Simulation summary

compound  space group  case  method  cell volume per atom [Å³/atom]  measured
monoclinic ordered In0.75Al0.25N  Cm  -0.75% biaxial strain in the (001) plane  GFN1-xTB (tight binding)  16.0  -
monoclinic Nb2O8VW  Pm  -1.5% uniaxial strain along [100]  DFT (PBEsol)  11.0  -
Al4SbAs3  P-43m  -0.75% biaxial strain in the (001) plane  DFT (PBEsol)  24.3  -
cubic Cl6Cs3Sc  Fm-3m  -  DFT (PBEsol)  36.0  volume = 34.44 Å³/atom (293 K, diffraction)
orthorhombic BaHfO6SnSr  Pmmm  +1.6% uniaxial strain along [010]  r2SCAN meta-GGA  14.1  -
trigonal AlGa2N3  P3m1  -  vdW-DF-cx  11.3  -
hexagonal ordered W0.5Mo0.5Ru3  P-6m2  -2% uniaxial strain along [0001]  PET-OMAD-S (machine-learned potential)  13.7  -
cubic CsS6W2  Fd-3m  -  PET-OMAD-S (machine-learned potential)  26.7  -